trigonal ZrTaNb (P3m1) / PBEsol+SOC / D(E) averaged from about 0.2 eV below to about 0.2 eV above EF: 1.387 states/eV per atom / Fermi-surface average of vF: 2.828 10⁵ m/s
orthorhombic CoGe (Pnma) / r²SCAN / wavenumber of the lowest-lying optical phonon at the Brillouin zone centre (negative if imaginary): 115.1 cm⁻¹
orthorhombic Y₂PdAg (Amm2) / SOGGA / cell volume per atom: 22 Å^3/atom
rhombohedral AuIn₂Cu₂Sb (R-3m) / PET-OMAD-S (machine-learned potential) (remark: without LO-TO splitting) / maximum zone-center phonon frequency (no LO-TO splitting): 154 cm⁻¹
triclinic Cd₆Se₂TeS₃ (P1) / GGA-PBEsol / S-wave velocity of the polycrystalline material: 1.734 km/s / ΘD (elastic): 193.3 K
rhombohedral Ge (R-3m) / vdW-DF / cell volume per atom: 22 Å^3/atom [lab value: Ge (Fd-3m): volume 22.64 Å³/atom (298 K, diffraction)]
rhombohedral Y₂In₂AlN₅ (R-3m) / GGA-PBEsol / cell volume per atom: 12 Å^3/atom
Ag4Ge2Te5S (Cm) / r²SCAN / avg. NN distance (S): 2.336 Å / avg. NN distance (Te): 2.580 Å
tetragonal CaCd₂Ag₂ (I4/mmm) / MS-B86bl / ΔEf: -0.2 eV atom⁻¹
hexagonal MnPtGa (P6₃/mmc) / r²SCAN+rVV10 / ΔEf: -0.7 eV atom⁻¹
tetragonal MgPd₂Ga (P4/mmm) / DFT-LDA / ΔEf: -0.7 eV atom⁻¹
FeIr7 (Fm-3m), at 10 GPa / HSE (remark: not the ground state) / magnetic moment per atom: 0.6 Bohr magnetons per atom
monoclinic NaPbCl₃ (Pm) / r²SCAN / mean distance between the sodium site and the 5 closest atoms: 2.769 Å
Hg3As2I2 (C2/m), at 3 GPa / r²SCAN+D3(BJ) / cell volume per atom: 28 Å^3/atom
trigonal In₃NAs₂ (P3m1), +3% uniaxial strain along [0001] / WC / D(E) averaged from about 0.2 eV below to about 0.2 eV above EF: 0.159 states/eV per atom
Cs2MgIBr3 (Immm) / GW (G₀W₀@HSE06) / computed bandgap: 5.9 eV
rhombohedral KICl₂ (R-3m) / GGA-PBEsol / K0: 11 GPa
orthorhombic Ba₂GeSe₄ (Ama2) / PBEsol+D3(BJ) / ΔEf: -1.4 eV atom⁻¹
rhombohedral SrNiZn₂ (R3m) / GGA-PBEsol / wavenumber of the lowest-lying optical phonon at the Brillouin zone centre (negative if imaginary): 68.01 cm⁻¹
NbW3 (Fm-3m) / HSE (remark: doubtful: it includes the strain energy of another functional's geometry) / ΔEf: -0.1 eV atom⁻¹
hexagonal Mn₂N (P6₃/mmc) / PET-OMat-S (machine-learned potential) / ΔEf: -0.4 eV atom⁻¹
monoclinic CaZrGeO₅ (C2/c) / DFT-LDA / computed bandgap: 3.8 eV
orthorhombic HfTaNiSi₃ (Amm2) / GGA-PBEsol / K0: 159 GPa
RbAlSi (P-6m2) / WC / elastic constant C13: 4.45 GPa / elastic constant C33: 45.46 GPa / elastic constant C44: 12.00 GPa / Poisson's ratio (Voigt–Reuss–Hill average): 0.224 / longitudinal acoustic velocity (polycrystalline average): 4.916 km/s / S-wave velocity of the polycrystalline material: 2.930 km/s